Within DFT-r2SCAN, InAlGa2As4 (Cm) is found to have a cell volume per atom of 24 Å3/atom.

Within HSEsol, Ti4Zn (#139) (-1.2% biaxial strain parallel to (100)) is found to have a cell volume per atom of 16 Å3/atom.

TiIrCoGe (#119) was studied in DFT-r2SCAN, where its cell volume per atom equals 13 Å3/atom.

Within r²SCAN+rVV10, Cs2TeCl4I2 (#139) (pressurized to 4.5 GPa) is found to have a cell volume per atom of 30 Å3/atom.

Within HSEsol, CoNi5 (#65) is found to have a cell volume per atom of 11 Å3/atom.

Within MACE-MPA-0 (machine-learned potential), HfSn2C3 (#156) is found to have a cell volume per atom of 16 Å3/atom.

Within rMS-RPBEl, Be4TeO3 (#215) is found to have a cell volume per atom of 11 Å3/atom.

Within r²SCAN+D3(BJ), Al3GaSe2S2 (#6) is found to have a cell volume per atom of 23 Å3/atom.

Within r²SCAN+SOC, KSrBiI6 (P312) is found to have a cell volume per atom of 49 Å3/atom.

LiTiPdTl (#216) was studied in AM05, where its cell volume per atom equals 16 Å3/atom.

In experiments on PdO (P42/mmc), the volume is 12.23 Å³/atom (diffraction). palladinite (palladium oxide) was studied in r²SCAN0, where its cell volume per atom equals 12 Å3/atom.

When unstrained ZnCN2 (I-42d) is measured, the volume is 13.16 Å³/atom (293 K, diffraction). Within DFT-PBEsol, zinc cyanamide (#166) (-0.8% biaxial strain parallel to (11-20)) is found to have a cell volume per atom of 10 Å3/atom.

Within DFT-HSE06, NbZr2C (#63) (+1% biaxial strain parallel to (010)) is found to have a cell volume per atom of 17 Å3/atom.

When TlSbTe2 (R-3m) is measured, the volume is 32.93 Å³/atom (diffraction). thallium antimony telluride (#160) was studied in PET-OMat-S (machine-learned potential), where its cell volume per atom equals 35 Å3/atom.

As measured, NaLuS2 (R-3m) has a volume of 21.49 Å³/atom (293 K, diffraction). Within DFT-PBEsol, NaLuS2 (R-3m) is found to have a cell volume per atom of 21 Å3/atom.

Within HSE12, ScMoV4 (#216) is found to have a cell volume per atom of 15 Å3/atom.

Ge13C (I-4m2) (+2% biaxial strain in the (001) plane) was studied in GFN1-xTB (tight binding), where its cell volume per atom equals 23 Å3/atom.

Within DFT-PBEsol, In4SbPBi2 (#82) (+2% biaxial strain parallel to (001)) is found to have a cell volume per atom of 34 Å3/atom.

Within PET-MAD-S 1.6 (machine-learned potential), K2CN2 (C2/m) is found to have a cell volume per atom of 18 Å3/atom.

rubidium carbodiimide (#12) was studied in optB86b-vdW, where its cell volume per atom equals 20 Å3/atom.

1T-tin disulfide ([11-20] axis strained uniaxially by +1.6%) was studied in rev-vdW-DF2, where its cell volume per atom equals 23 Å3/atom.

Within DFT (LDA), C2F6S (#11) (pressurized to 1 GPa) is found to have a cell volume per atom of 12 Å3/atom.

Within DFT-PBEsol, SrRhGe2Si (#107) is found to have a cell volume per atom of 19 Å3/atom.

Within BLYP, NiIn2 (#225) (+2% biaxial strain parallel to (001)) is found to have a cell volume per atom of 22 Å3/atom.

Within DFT-r2SCAN, TiMo2Si2C5 (R3m) (+2% biaxial strain in the (0001) plane) is found to have a cell volume per atom of 12 Å3/atom.

VCu2 (Immm) was studied in DFT-r2SCAN, where its cell volume per atom equals 12 Å3/atom.

Within DFT-HSE06, MgLaScCd (F-43m) (+2% uniaxial strain along [100]) is found to have a cell volume per atom of 27 Å3/atom.

Within DFT-r2SCAN, Ca2Au (#64) ([100] axis strained uniaxially by -1%) is found to have a cell volume per atom of 34 Å3/atom.

Within DFT-PBEsol, Sc3Ga2N5 (#12) is found to have a cell volume per atom of 10 Å3/atom.

Experiment gives CaO (Fm-3m) a volume of 13.97 Å³/atom (293 K, diffraction). calcium oxide (#216) was studied in DFT (LDA), where its cell volume per atom equals 17 Å3/atom.

In5GaP5As (#156) (+1% biaxial strain parallel to (11-20)) was studied in PET-OMat-S (machine-learned potential), where its cell volume per atom equals 26 Å3/atom.

Within r²SCAN+D3(BJ), NBrCl (#2) is found to have a cell volume per atom of 27 Å3/atom.